In the lab, unstrained Co2B (I4/mcm) shows a = 5.006 Å (295 K, powder XRD) and a density of 8.048 g/cm³ (X-ray). Within PBEsol, tetragonal dicobalt boride (No. 140) (+2.4% biaxial strain in the (001) plane) is found to have a unit cell dimension a of 5.019 angstrom, a unit-cell edge length c of 4.068 angstrom, a density of 8.340 g/cm³, an average nearest-neighbor distance of 2.101 angstrom, a smallest first-neighbour distance of boron of 2.034 angstrom and a distance from B to its farthest first-shell neighbor of 2.135 angstrom.
orthorhombic AsAuCs2 (No. 63) was studied in GW (G0W0@PBEsol), where its calculated min. direct gap equals 1.694 eV.
Within SevenNet-l3i5 (machine-learned potential), trigonal Al2C2Cr3Mo (No. 156) is found to have a lowest zone-center optical phonon frequency (negative if imaginary) of 63.90 cm-1.
PbMgSSe (R3m) (R3m order with 25% unlike pairs) was studied in r2SCAN, where its hole conductivity effective mass (directional harmonic mean) equals 0.307 m₀ and its energy difference ΔE with respect to the R-3m ordered configuration equals 1.289 meV atom⁻¹.
monoclinic Pt3Se8Ta (No. 12) was studied in r2SCAN, where its electronic density of states near the Fermi level (within about 0.4 eV) equals 0.262 states/eV per atom.
monoclinic AsBCl5GeH3Si (No. 11) (at 1 GPa) was studied in HSE06+D3(BJ), where its calculated VBM–CBM gap equals 3.5 eV.
Within LDA, monoclinic Au3In4 (No. 12) (remark: doubtful: it includes the strain energy of another functional's geometry) is found to have a formation enthalpy of -0.2 eV per atom.
trigonal P2Pb3Se6 (No. 147) (-1% uniaxial strain along [1-100]) was studied in PBEsol, where its volume per atom equals 28 Å3/atom.
In the lab, PuNi2 (Fd-3m) shows a volume of 15.29 Å³/atom (diffraction). C15 PuNi2 (Fd-3m) was studied in MACE-MPA-0 (machine-learned potential), where its volume per atom equals 15 Å3/atom.
orthorhombic Li2SiTe3 (No. 44) (on the lattice of Li2GeTe3) was studied in r2SCAN, where its calculated min. direct gap equals 0.429 eV.
Within MACE-MPA-0 (machine-learned potential), tetragonal CCoLa2Mg (No. 123) (at 4 GPa) is found to have a volume per atom of 21 Å3/atom.
Within PET-OMat-S+D3(BJ) (machine-learned potential), CH3N3O2Se (P-1) (at 6 GPa) is found to have a volume per atom of 10 Å3/atom.
Within rev-vdW-DF2, hexagonal C3Pb4Si (No. 187) is found to have a formation enthalpy of 1.8 eV per atom.
tetragonal Al5Mn2Mo (No. 139) (-4.5% uniaxial strain along [100], other dimensions held) was studied in HSEsol, where its electronic density of states near the Fermi level (within about 0.2 eV) equals 0.311 states/eV per atom, its spin polarization ratio near the Fermi energy equals 0.38 % and its largest local spin magnetic moment μ_spin equals 3.451 μB.
Within HSE06+D3, C4H11NO2S (Pmn21) is found to have an effective mass of electrons of 1.02 m₀.
Within rVV10, triclinic C8H9IN2O3 (No. 2) is found to have a formation enthalpy of -0.4 eV per atom.
Ga2SSe2 (P-3m1) was studied in r2SCAN+rVV10, where its volume per atom equals 21 Å3/atom.
Within r2SCAN, δ′-dititanium nitride (-1.2% uniaxial strain along [001]) is found to have a calculated VBM–CBM gap of 0.0 eV.
Within r2SCAN, triclinic Co2HfSc2Zr2 (No. 1) (-1% uniaxial strain along [100]) is found to have an electronic density of states near the Fermi level (within about 0.4 eV) of 1.071 states/eV per atom, an elastic strain energy of 0.520 meV atom⁻¹ and a uniaxial tensile stress (negative in compression) of -0.980 GPa.
Within PBEsol, orthorhombic Au3Fe4Pt2 (No. 44) is found to have a formation enthalpy of 0.0 eV per atom.
hexagonal ClHOSr (No. 186) was studied in optB88-vdW, where its total-energy difference E − E_C2/m equals -4.98 meV atom⁻¹.
rhombohedral As2Au4Cd (No. 166) was studied in r2SCAN (remark: doubtful: it relaxed to a cell whose proportions differ from the given one's by over 8%), where its electronic density of states near the Fermi level (within about 0.2 eV) equals 0.265 states/eV per atom.
tetragonal As2CuTb (No. 129) (-0.75% biaxial strain in the (001) plane) was studied in PBEsol, where its relative change in the (001) interplanar spacing equals 0.717 %.
Within r2SCAN+D4, monoclinic C4O2Se4 (No. 14) is found to have a volume per atom of 19 Å3/atom.